crystal	symmetry	functional	cell volume per atom [Å³/atom]	experiment
chromium mononitride	Imm2	r²SCAN	10.7	CrN (Fm-3m): volume 8.92 Å³/atom (diffraction)
Lu2CTe	P63/mmc	r²SCAN	20.6	-
tetragonal Co3La4O10	-	r²SCAN	12.1	-
NaBa2ReO6	Fm-3m	r²SCAN	14.3	volume 14.18 Å³/atom (diffraction)
GaNaRb2F6	Fm-3m	r²SCAN	14.7	-
ScNiAl4	Cmcm	GGA-PBE	16.3	-
CsScTeS	Pnma	r²SCAN	31.6	-
gadolinium oxyselenide	P-3m1	GGA-PBE	18.3	volume 17.81 Å³/atom (diffraction)
BiPbNi3S2	R-3m	r²SCAN	18.0	-
PtLi3H6	P-3m1	r²SCAN	9.9	-
La2MnN3	Immm	HSE	15.2	-
neptunium tetrafluoride	C2	r²SCAN	15.6	-
Ba2PI2	C2/m	r2SCAN+rVV10	41.2	-
Zr4NiBi2	I4/mcm	GGA-PBE	23.2	-
PtPdBr4	P2/c	HSE06+D3	26.6	-
NiFeMn2	P4/mmm	r²SCAN	12.1	-